crystal & symmetry & case & method & remark & average volume per atom [A^3/atom] & observed \\
\hline
BaSn2Te3 & P-3m1 & - & r2SCAN & - & 36.3 & - \\
RbTlO$_{2}$ & R$\bar{3}$m & - & LDA & - & 15.9 & - \\
BAl$_{3}$Sb$_{4}$ & R3m & - & PBEsol & - & 26.3 & - \\
Si$_{4}$CGe$_{3}$ & P$\bar{4}$m2 & - & r2SCAN-L & - & 18.1 & - \\
NiAg8 & I4/mmm & - & HSE06 & - & 16.9 & - \\
Cd3HgSTe3 & P3m1 & -1.5% uniaxial strain along [11-20] & LDA & - & 30.7 & - \\
CaNi2InZn2 & P-3m1 & - & r2SCAN & - & 17.4 & - \\
InAlP$_{2}$ & P$\bar{4}$m2 & +1% biaxial strain in the (110) plane & BEEF-vdW & - & 23.8 & - \\
CsLi$_{2}$N & P1 & - & PBEsol & - & 20.4 & - \\
Fe$_{2}$Pt$_{3}$Mn & C2/m & - & r2SCAN & not the ground state & 14.3 & - \\
B2NP & P-4m2 & at 4 GPa & r2SCAN & - & 8.6 & - \\
Ag$_{2}$CaSiTe$_{4}$ & I$\bar{4}$2m & - & PBEsol & - & 31.8 & - \\
GaN & - & +1.2% uniaxial strain along [1-100] & r2SCAN & - & 11.5 & unstrained GaN (P63mc): volume 11.52 Å³/atom (diffraction) \\
LiCaCO$_{3}$F & P$\bar{6}$m2 & - & PBEsol & - & 12.9 & - \\
Fe$_{2}$Ta$_{2}$TeSe$_{5}$ & Pm & - & rVV10 & not the ground state & 22.4 & - \\
Ga3AsSb2 & P-3m1 & - & PET-MAD-S 1.6 (machine-learned potential) & - & 22.0 & - \\
NbCo & Pmma & - & PBEsol & - & 13.6 & - \\
MgTiN2 & R-3m & at 1.5 GPa & B3PW91 & - & 9.7 & - \\
Sc$_{2}$Se$_{2}$Te & Immm & - & SevenNet-0 (machine-learned potential) & - & 27.4 & - \\
ScInY$_{2}$N$_{4}$ & C2/m & - & AM05 & - & 13.1 & - \\
CaCo$_{2}$SiGa & I4mm & - & BEEF-vdW & - & 16.1 & - \\
CsCl-type PdAl & - & -1.2% biaxial strain in the (001) plane & SG4 & doubtful: the k-mesh, or the interpolation on it, may be too coarse & 14.0 & - \\
CuZn2AlS4 & I-42m & - & AM05 & - & 18.8 & - \\
Mg$_{2}$GaSi & Amm2 & -1.5% uniaxial strain along [100] & HSE06 & - & 19.2 & - \\